Simulation summary

When orthorhombic ordered Si$_{0.5}$Ge$_{0.25}$Sn$_{0.25}$ [Ama2, No. 40] is calculated with DFT-LDA, the volume is 23.1 Å³ per atom. We ran PET-MAD-S 1.6+D3(BJ) (machine-learned potential) on tetragonal LiLuF$_4$ and found that its volume is 11.3 Å³ per atom. When orthorhombic ScTeI [Pmmn, No. 59] is calculated with HSE06+D3, the volume is 34.7 Å³ per atom. When monoclinic Li$_2$CaY$_3$S$_6$ [C2/m, No. 12] is calculated with GGA-PBEsol, the volume is 20.2 Å³ per atom. When Ta2Mo4C5 [P1] is calculated with r2SCAN+rVV10, the volume is 11.5 Å³ per atom. We ran GGA-PBEsol on tetragonal Cd$_4$O$_2$SeS [I$\bar{4}$, No. 82] and found that its volume is 20.7 Å³ per atom. When monoclinic Sr$_6$GeN$_2$ [C2/m, No. 12] is calculated with r2SCAN+D3(BJ), the volume is 31.1 Å³ per atom. We ran HSE06 hybrid DFT on orthorhombic Zr$_3$SeS [Cmcm, No. 63] and found that its volume is 20.9 Å³ per atom. When trigonal Ge$_3$Si$_2$C [P3m1, No. 156] is calculated with PET-MAD-S 1.6 (machine-learned potential), the volume is 17.9 Å³ per atom. When tetragonal BaMgAsH [P4/nmm, No. 129] is calculated with HSE06 hybrid DFT, the volume is 23.1 Å³ per atom. When Ge₃SSeTe [Cm, No. 8] is calculated with GGA-PBEsol, the volume is 22.3 Å³ per atom. We ran GGA-PBEsol on orthorhombic K$_2$PtAs$_2$ [Cmcm, No. 63] and found that its volume is 27.3 Å³ per atom. When TaIrSi [Pnma] is calculated with PET-MAD-S 1.6 (machine-learned potential), the volume is 14.6 Å³ per atom. When it is measured, the volume is 14.64 Å³/atom (diffraction). When monoclinic Hf$_2$PtPdGe$_2$ [Cm, No. 8] is calculated with HSE06 hybrid DFT, the volume is 18.9 Å³ per atom. We ran SevenNet-0 (machine-learned potential) on Fe2Se2S [C2] (remark: doubtful: it relaxed to a cell whose proportions differ from the given one's by over 8%) and found that its volume is 15.8 Å³ per atom. We ran GGA-PBEsol on monoclinic HfPd$_2$Au$_6$ [C2/m, No. 12] and found that its volume is 16.7 Å³ per atom. When tetragonal Hf$_2$Ni$_2$GaBi [I$\bar{4}$2d, No. 122] is calculated with r2SCAN+rVV10, the volume is 18.1 Å³ per atom. When monoclinic Pd$_3$Cu$_2$ [C2/m, No. 12] is calculated with EAM (force field), the volume is 13.8 Å³ per atom. When monoclinic CsIBr [Cm, No. 8] is calculated with r2SCAN meta-GGA, the volume is 53.3 Å³ per atom. We ran r2SCAN meta-GGA on FrICl₂ [R3̄m, No. 166] and found that its volume is 37.6 Å³ per atom. We ran GGA-PBEsol on orthorhombic Co$_6$Pd$_2$FeNi [Amm2, No. 38] and found that its volume is 11.5 Å³ per atom. We ran PET-OMat-S (machine-learned potential) on rhombohedral Ta$_2$Nb$_3$Ni [R$\bar{3}$m, No. 166] and found that its volume is 17.5 Å³ per atom. We ran GGA-PBEsol on monoclinic Cs$_2$NH$_5$ [Cm, No. 8] and found that its volume is 19.5 Å³ per atom. We ran r2SCAN meta-GGA on holmium nickel germanide (HoNi₂Ge₂) [I4/mmm, No. 139] (remark: not the ground state; doubtful: the cell isn't fully relaxed) and found that its volume is 16.0 Å³ per atom.